Crystal  Space group  System  experimental value  Functional  Remark  Result
Mg₆O₈Si  Fm-3m  -  -  PET-OMat-S (machine-learned potential)  -  shear modulus (Hill average) 106.0 GPa; Young's modulus (Hill average) 254.9 GPa; elastic constant C11 256.2 GPa; elastic constant C12 86.20 GPa; elastic constant C44 122.8 GPa; Poisson's ratio (Hill average) 0.203
GaHfTa  P4/nmm  -  -  r2SCAN  -  lattice constant a 3.865 Å; lattice constant c 7.442 Å; density 12.82 g/cm³; mean distance to the nearest neighbour 2.774 Å; mean distance from Hf to its 9 nearest neighbours 3.007 Å
Cu₃K₃P₂  R-3m  at 4 GPa  -  r2SCAN  -  lowest optical phonon at the zone centre (negative if imaginary) 100.2 cm⁻¹
AuLa₂Pt  R3m  -  -  WC  -  density of states within about 0.2 eV of the Fermi level 0.595 states/eV per atom; mean Fermi velocity 3.616 10⁵ m/s
SrMgOTe  P63mc  -  -  HISS  -  calculated smallest direct gap 3.488 eV; hole mass (harmonic mean over directions) 0.461 m_e; shear modulus (Hill average) 25.77 GPa; Young's modulus (Hill average) 65.78 GPa; elastic constant C11 85.12 GPa; elastic constant C12 36.49 GPa
ordered In₀.₂₅Al₀.₇₅As₀.₅Sb₀.₅  R3m  at 1.5 GPa  -  HSE06  -  change in volume -2.341 %
AuCsF₆  R-3m  +0.5% biaxial strain in the (0001) plane  unstrained AuCsF6 (R-3): highest zone-centre phonon 640 cm⁻¹ (powder, infrared absorption)  PET-MAD-S 1.6 (machine-learned potential)  without LO-TO splitting  top optical phonon 614 cm⁻¹
Mg2V2O7  C2/m  -  Mg2V2O7 (P-1): static permittivity 10.5 (polycrystal, microwave dielectric measurement)  PBEsol  -  static permittivity 43.3